Calculated properties

PW91 gives the (100) surface of In2AlAs2Sb in Imm2 (6.4 Å film) an IP of 4.91 eV.
DFT (PBEsol) gives the (001) surface of rock-salt InN in Fm-3m (11.6 Å film) a work function φ of 4.32 eV.
DFT (LDA) gives the InGaAlN₃ (11-20) surface in P3m1 (8.2 Å slab) an IP of 5.52 eV.
DFT (PBEsol) predicts that the MoPtNi (100) surface in Imm2 (5.4 Å slab) has a work function φ of 4.87 eV.
DFT (PBE) gives a neutral Se-on-Te antisite defect (Se_Te) in a sheet of InGaSeTe (36-atom host supercell) (remark: doubtful) an electron affinity of 4.42 eV.
PBE+rVV10L predicts that an ultrathin sheet of B₂CTe in P3m1 (number of layers: 1) (remark: doubtful: differences from other cells or methods may come from unequal k-meshes, smearings or other settings) has a DOS within ~0.2 eV of E_F of 0.266 states/eV per atom.
DFT (PBE) predicts that Ga at the Si position (Ga_Si) (next to 6 Co, 1 Pd and 6 Si) in Co₃PdSi₄ in R3 (with 25% gallium) (remark: doubtful: the average over energy may be far from the value at the Fermi level itself, and can even change the other way) has a DOS within ~0.4 eV of E_F of 0.392 states/eV per atom.
PBE+D3 predicts that Ga₂SbBi in R3m (remark: doubtful: it includes the strain energy of another functional's geometry) has a heat of formation of -0.08 eV atom⁻¹.
DFT (PBE) gives a neutral Al vacancy defect (Vac_Al) (5-fold site) in YAl₃O₆ in C2/m (30-atom host supercell) (remark: doubtful) a calculated largest E_g near the Fermi energy of 4.494 eV and a calculated energy gap between occupied and unoccupied states of 0.000 eV.
MACE-MPA-0 (machine-learned potential) gives a neutral Te vacancy defect (Vac_Te) (next to 1 Cd and 3 Zn) in MgCdZnTe₃ in P3m1 (24-atom host supercell, chemical potentials taken from the elemental phases) a ΔE_f of 2.62 eV.
PET-OMat-S (machine-learned potential) gives the ordered Ga₀.₈Al₀.₂P (100) surface in Imm2 (7.8 Å slab) a surface energy γ of 0.77 J/m^2.
PET-MAD-S 1.6 (machine-learned potential) predicts that CsRbZrF₆ in P3m1 has an incompressibility of 28 GPa.
DFT (r2SCAN) predicts that the (0001) surface of beta-Sn3N4 in P63/m (3.4 Å film) has a mean nearest-neighbor separation of 2.013 angstrom, a film thickness measured between the outermost atomic centers of 3.033 angstrom and a minimum atomic pair distance r_min of 1.999 angstrom.
SevenNet-0 (machine-learned potential) predicts that the bcc indium metal (110) surface (10.8 Å slab) has a surface energy γ of 0.23 J/m^2. Measurements on In (I4/mmm) find a mean surface energy of 0.63 J/m² (generally measured just below melting point).
DFT (PBE) gives the PtAuSn₂ (11-20) surface in P-3m1 (6.4 Å slab) a work function φ of 4.31 eV.
DFT (PBEsol) predicts that the niobium monoarsenide (110) surface in I4₁md (3.6 Å slab) has a work function φ of 4.35 eV.
SevenNet-l3i5 (machine-learned potential) predicts that Ti at the Ga position (Ti_Ga) (site 3 of 3) in ordered Ga₀.₅Al₀.₅As in P3m1 (on 1 of 9 sublattice sites) has a substitutional energy of -0.05 eV.
HSE06@PBE gives an ultrathin sheet of rhombohedral moly disulfide (number of layers: 1) an electron affinity of 3.66 eV. As measured, MoS2 (P63/mmc) has an electron affinity of 4 eV.
DFT (PBEsol) gives Nb substituting for W in HfWO4 in Cmmm (1 in 4) a cell length a of 6.774 angstrom, a b-axis lattice constant of 6.938 angstrom, a unit cell dimension c of 3.034 angstrom, a ⟨d⟩ from the doped site to its 6 NNs of 2.061 angstrom and a volumetric strain based on volume per atom of 0.464 %.
DFT (PBE) gives Br at the Te position (Br_Te) (next to 2 Mo and 1 W) in a sheet of ordered W₀.₅Mo₀.₅Te₂ (with 6.25% bromine) a work function φ of 3.52 eV.
DFT (r2SCAN) predicts that Ti at the Nb position (Ti_Nb) in Ta₂NbC₃ in P-3m1 (on 1 of 4 sublattice sites) has a substitutional energy of -0.97 eV.
MACE-MPA-0 (machine-learned potential) predicts that Cd2GeSiO6 in R3 has a c44 of 28.62 GPa, a maximum zone-centre phonon frequency ω_max of the modelled cell of 698.8 cm^-1, a VRH Poisson's ratio of 0.340, a polycrystalline longitudinal sound velocity of 6.018 km s⁻¹, a polycrystalline shear wave velocity of 2.966 km s⁻¹ and a Debye temperature Θ_D from the average sound velocity of 442.2 K.
DFT (LDA) predicts that the B1 calcium monoselenide (110) surface (4.2 Å slab) has an electron affinity of 2.70 eV. When CaSe (Fm-3m) is measured, the electron affinity is 2.32 eV (temperature dependence of conductivity and thermionic emission).
PBE+D3(BJ) gives an ultrathin sheet of WSSe in P-3m1 (number of layers: 4) a calculated smallest valence-to-conduction band gap at the same k-point of 1.728 eV. Measurements on WSSe (alloy, P63/mmc) find an optical gap of 1.77 eV (1 layer, micro-photoluminescence peak).
DFT (LDA) gives the Ti₃Ag (111) surface in Pm-3m (11.7 Å slab) a N(E_F) of 1.970 states/eV per atom.
SevenNet-l3i5 (machine-learned potential) gives a neutral Ga vacancy (next to 3 N) in Ga4N2PAs in P3m1 (32-atom cell, from the pure elements) a ΔE_f of 2.27 eV.
rVV10 gives I at the Te position (I_Te) (site 3 of 4) in ordered W₀.₂₅Mo₀.₇₅Te₂ in Pmm2 (on 1 of 16 sublattice sites) a substitutional energy of 0.52 eV.
DFT (r2SCAN) predicts that the HfPtSi₂ (010) surface in Pmc2₁ (20.4 Å slab) has a work function φ of 3.50 eV.
DFT (PBE) gives the Au₂CdHfSn₂ (11-20) surface in R3m (4.6 Å slab) a calculated band gap of 0.00 eV.
DFT (PBEsol) gives the (110) surface of MoB in I41/amd (4.4 Å film) a mean nearest-neighbor separation of 2.017 angstrom, a film thickness measured between the outermost atomic centers of 2.680 angstrom and a minimum atomic pair distance r_min of 1.768 angstrom.
DFT (r2SCAN) predicts that In₂GaSb₃ in P3m1 has a DOS within ~0.4 eV of E_F of 0.033 states/eV per atom.
DFT (PBEsol) predicts that the laurionite-type HPbOBr (100) surface (10.9 Å slab) has a calculated band gap of 2.73 eV.